CsPbIrH$_{6}$ [P3m1] by PBEsol -> average electron effective mass 0.96 m_0
MgGa$_{2}$Se$_{2}$Te$_{2}$ [C2], -1% (100) biaxial strain by DD-RSH-CAM -> computed energy gap 2.65 eV
Ga$_{3}$AlAs$_{3}$Sb [Amm2] by MACE-MPA-0 (machine-learned potential) -> polycrystalline shear modulus in the Voigt-Reuss-Hill approximation 28.78 GPa, Hill-averaged Young's modulus 74.17 GPa, Poisson's ratio (Voigt–Reuss–Hill average) 0.289, calculated Vickers hardness (empirical relation) 4.346 GPa, polycrystalline P-wave velocity 4.473 km s⁻¹, polycrystalline shear wave velocity 2.439 km s⁻¹
filled β-cristobalite-type CsTaN$_{2}$ by r²SCAN (remark: doubtful) -> reciprocal of the direction-averaged inverse hole effective mass 0.516 m_0
SrCaAu$_{2}$Ga$_{2}$ [P$\bar{3}$m1], uniaxial [1$\bar{1}$00] strain of -1.5% by HISS -> N(E) within ~0.2 eV of E$_{F}$ 0.419 states/eV per atom, strain energy E$_{s}$ 1.551 meV/atom, stress along the uniaxial loading direction (positive for tension) -1.406 GPa
Al5P3As2 [Cm] by r²SCAN -> lowest Γ-point phonon frequency excluding acoustic modes (imaginary reported as negative) 95.70 cm⁻¹
AgLi$_{4}$NBr$_{2}$ [R$\bar{3}$m] by r²SCAN -> lowest Γ-point phonon frequency excluding acoustic modes (imaginary reported as negative) 53.18 cm⁻¹
Zn3S2Se [R3m], +4.5% biaxial strain in the (0001) plane by SevenNet-l3i5+D3(BJ) (machine-learned potential) -> strain energy E$_{s}$ 32.12 meV/atom, mean biaxial stress (tension positive) 5.214 GPa
B1 SrSe by PBEsol -> Tr(κ$_{L}$)/3 at 300 K 15.21 W/(m K), orientation-averaged phonon thermal conductivity at 300 K for isotopically pure material 16.21 W/(m K)
Ag$_{4}$Sc [I4/m] by optPBE-vdW -> volume 18.4 Å³ per atom; vs experimental value: volume = 17.58 Å³/atom (diffraction)
GeAs$_{2}$Te$_{4}$ [R$\bar{3}$m], -1.2% (0001) biaxial strain by r2SCAN+rVV10+SOC -> volume 27.5 Å³ per atom
GeP$_{2}$ [Pa$\bar{3}$], P = 4 GPa by HSE06 (remark: without LO-TO splitting) -> top zone-centre optical mode 510 cm⁻¹
BaCa$_{3}$SbTe$_{2}$Cl [Immm] by HISS+SOC (remark: doubtful: it includes the strain energy of another functional's geometry) -> Ba$_{4}$SbTe$_{2}$Cl–Ca$_{4}$SbTe$_{2}$Cl mixing energy (I4/mmm endmembers as reference) 30.36 meV/atom
Mg$_{5}$In [R32] by MS0 -> N(E) within ~0.2 eV of E$_{F}$ 0.406 states/eV per atom
Cd2Zn2Se3Te [Pm], +4.5% shear strain between [001] and [010] by r²SCAN -> strain energy E$_{s}$ 3.249 meV/atom, shearing stress (τ) 0.850 GPa
Sn$_{4}$CGe$_{3}$ [P$\bar{4}$m2] by PBEsol -> volume 25.0 Å³ per atom
TlGaSSe [C2/m] by GW (G₀W₀@r2SCAN) -> computed energy gap 1.06 eV
Sc$_{4}$InGaN$_{6}$ [P2/m] by rev-vdW-DF2 (remark: doubtful: it includes the strain energy of another functional's geometry) -> heat of formation -1.43 eV atom⁻¹
Ca$_{2}$Au$_{2}$PSb [P3m1] by PBEsol (remark: without LO-TO splitting) -> top zone-centre optical mode 207 cm⁻¹
Zn$_{2}$HfO$_{4}$ [C2/m] by HSE06 (remark: without LO-TO splitting) -> top zone-centre optical mode 740 cm⁻¹
PbClI [P$\bar{1}$] by r2SCAN+rVV10 -> cell parameter a 4.551 angstrom, b 6.248 angstrom, cell parameter along the c axis 8.128 angstrom, density 5.831 g cm⁻³, mean nearest-neighbor separation 2.959 angstrom, Pb–neighbour distance averaged over the 7 closest atoms 3.178 angstrom
SrIn$_{2}$O$_{4}$ [Pnma] by PET-MAD-S 1.6+D3(BJ) (machine-learned potential) -> volume 13.1 Å³ per atom; vs experimental value: volume = 13.10 Å³/atom (diffraction)
NbTi$_{5}$C$_{6}$ [P$\bar{3}$m1], uniaxial [0001] strain of +3% by r2SCAN+SOC -> volume 10.5 Å³ per atom
YAlC [Cmcm] by AM05 -> volume 15.9 Å³ per atom